Calculations on PX-phase PbTiO3 (+3% equibiaxial strain in (001), other strain components zero) with PBEsol yield an electron band mass of 1.02 mₑ. Calculations on Rb2FBr (P4/mbm, tetragonal) (uniaxially strained by +1% along [100], zero transverse strain) with PBE yield an electron band mass of 0.42 mₑ. Calculations on HfTiO4 (I41md) (+2.25% biaxial strain in the (001) plane, other dimensions held) with TPSS (remark: doubtful) yield an electron band mass of 1.44 mₑ. Calculations on HfSnS4 (P-3m1, trigonal) with r2SCAN+rVV10 yield an electron band mass of 0.45 mₑ. With WC, we obtain for W2TeO9 (Cmmm) (remark: doubtful) an electron band mass of 0.21 mₑ. Calculations on W3MoS8 (Imm2, orthorhombic) (+2% isotropic strain within the (010) plane) with GFN1-xTB (tight binding) yield an electron band mass of 0.70 mₑ. With PBEsol, we obtain for LuYO2F2 (R3m, rhombohedral) an electron band mass of 1.37 mₑ. Calculations on InGaP2 (P-4m2) with LDA yield an electron band mass of 0.07 mₑ. In the lab, InGaP2 (alloy, F-43m) shows an electron mass of 0.092 m_e (film, optically detected cyclotron resonance).